Simulation summary

compound; symmetry; case; functional; remark; V/N [Å^3/atom]; expt.
PtIrFe₆Ti₈; I4/mmm; -; PET-MAD-S 1.6 (machine-learned potential); -; 13.3; -
xenon; Fm3̄m; P = 8 GPa; r2SCAN+D3(BJ); -; 37.1; -
Co₄SrBaP₈; P4/mmm; (001) plane strained biaxially by +1%; DFT (PBEsol); -; 16.9; -
BiSn₃Ag₄Ba₂; P4̄m2; -; PET-OMAD-S (machine-learned potential); -; 26.4; -
AgCr₂Se₄; Fd3̄m; moments aligned in the same direction; DFT (PBEsol); -; 20.7; -
CdAl₇Ir₂Sr₂; P2/m; -; r2SCAN meta-GGA; -; 20.6; -
NiRb₃H₆; Fm3̄m; -; BLYP; -; 17.7; -
Pt₃HgMgSi; R3m; -; DFT (PBEsol); -; 16.2; -
MgZnSn; P63/mmc; -; PET-OMat-S (machine-learned potential); -; 21.2; -
Ag2CaBr4; C2/m; -; PET-OMAD-S (machine-learned potential); -; 28.8; -
Rb3KCa2Pb2; Pm; +1.5% biaxial strain in the (100) plane; MS0; -; 54.0; -
FeCrSr₄O₆; C2/m; -; DFT (PBEsol); doubtful; 14.1; -
CuSrSi₂; Cmcm; -; SevenNet-0 (machine-learned potential); -; 19.4; -
BaCsTeF; P4/nmm; -; PET-MAD-S 1.6+D3(BJ) (machine-learned potential); -; 33.8; -
CdAuLaAs₂; P3m1; -; DFT-LDA; -; 22.7; -
SnPb₄Se₂Te₃; Imm2; (010) plane strained biaxially by +3%; r2SCAN meta-GGA; -; 34.1; -
Pd4CuAgSn2; P4/nmm; at 8 GPa; DFT (PBEsol); -; 15.0; -
Pb₃GeO₈; P2; (001) plane strained biaxially by -3%; r2SCAN meta-GGA; -; 12.2; -
CuPS₃; C2/m; C2/m ordering, 57% unlike pairs; DFT (PBEsol); -; 20.3; -
Zn₂Sn₄S₃Se₃; C2/m; -; SevenNet-l3i5 (machine-learned potential); -; 23.9; -
TaTi₅; P6̄2m; +2.4% uniaxial deformation along [0001]; PET-OMAD-S (machine-learned potential); -; 17.1; -
GaInO3; P2/m; -; DFT (PBEsol); -; 17.8; GaInO3 (P63/mmc): volume = 11.42 Å³/atom (diffraction)
AlGeNO₂; Imma; -; r2SCAN meta-GGA; -; 9.3; -
GdCoC2; Cc; -; r2SCAN meta-GGA; -; 12.2; -
nickel digermanide; C2/m; -; r2SCAN meta-GGA; -; 15.0; -
Li4HF3; Pm-3m; -1.5% uniaxial strain along [111]; r2SCAN meta-GGA; -; 7.8; -
Co₂ScC; P6₂22; +1.2% uniaxial deformation along [11̄00]; SevenNet-0 (machine-learned potential); -; 11.5; -
FePt6Ni; P4/mmm; +1.5% biaxial strain in the (001) plane; DFT (PBEsol); -; 14.3; -
Co₆MnV; P6̄m2; -; rVV10; -; 10.8; -
Bi₂SbGaS₆; R3m; -; DFT-LDA; -; 22.3; -
Al₅Ni₃PtIr; P4mm; (001) plane strained biaxially by -1.2%; DFT (PBEsol); -; 12.5; -
Cu2CdSnTe4; Aem2; -; DFT-LDA; -; 29.2; -